{"formula": "ordered Ga0.75Al0.25As", "sg": "Cm", "case": "-3% (010) biaxial strain", "xc": "GFN1-xTB (tight binding)", "cell volume per atom [Å³/atom]": 22.6}
{"formula": "face-centered cubic gold", "xc": "PBE", "cell volume per atom [Å³/atom]": 17.9, "expt.": "volume = 16.96 Å³/atom (diffraction)"}
{"formula": "WTaIrPt", "sg": "Pmm2", "case": "at a pressure of 12 GPa", "xc": "PBEsol", "cell volume per atom [Å³/atom]": 14.7}
{"formula": "cerium hexaboride", "sg": "Pm-3m", "case": "ε_[111] = -0.5%, uniaxial", "xc": "SevenNet-l3i5 (machine-learned potential)", "cell volume per atom [Å³/atom]": 9.9, "expt.": "unstrained CeB6 (Pm-3m): volume = 10.11 Å³/atom (100 K, diffraction)"}
{"formula": "SiAsCl", "sg": "Ima2", "case": "at 1 GPa", "xc": "PBE+D3(BJ)", "cell volume per atom [Å³/atom]": 24.9}
{"formula": "In5AlP5As", "sg": "P3m1", "xc": "PBEsol", "cell volume per atom [Å³/atom]": 24.9}
{"formula": "Mo2TiN3", "sg": "P-6m2", "xc": "r2SCAN", "cell volume per atom [Å³/atom]": 10.0}
{"formula": "NaLaZr2O6", "sg": "Fm-3m", "xc": "LDA", "cell volume per atom [Å³/atom]": 13.3}
{"formula": "lanthanum yttriate", "sg": "P21/m", "xc": "MACE-MPA-0 (machine-learned potential)", "cell volume per atom [Å³/atom]": 15.2}
{"formula": "hexagonal close-packed elemental silver", "xc": "r2SCAN", "cell volume per atom [Å³/atom]": 17.4, "expt.": "volume = 17.81 Å³/atom (diffraction)"}
{"formula": "Ge3ZrO8", "sg": "P-4m2", "xc": "LDA", "cell volume per atom [Å³/atom]": 9.9}
{"formula": "kesterite copper zinc tin selenide", "xc": "LDA", "cell volume per atom [Å³/atom]": 22.1, "expt.": "Cu2ZnSnSe4 (I-42m): volume = 22.93 Å³/atom (diffraction)"}
{"formula": "Li2TaNbO6", "sg": "Amm2", "case": "-0.75% biaxial strain in the (100) plane", "xc": "PBEsol", "cell volume per atom [Å³/atom]": 13.8}
{"formula": "zinc-blende InP", "sg": "F-43m", "xc": "PBEsol+D3(BJ)", "cell volume per atom [Å³/atom]": 25.2, "expt.": "volume = 25.03 Å³/atom (diffraction)"}
{"formula": "MnZn2Te3", "sg": "Cm", "xc": "PET-OMat-S (machine-learned potential)", "cell volume per atom [Å³/atom]": 30.2}
{"formula": "AlSiGeTaO8", "sg": "I-4m2", "xc": "PET-OMat-S (machine-learned potential)", "cell volume per atom [Å³/atom]": 10.3}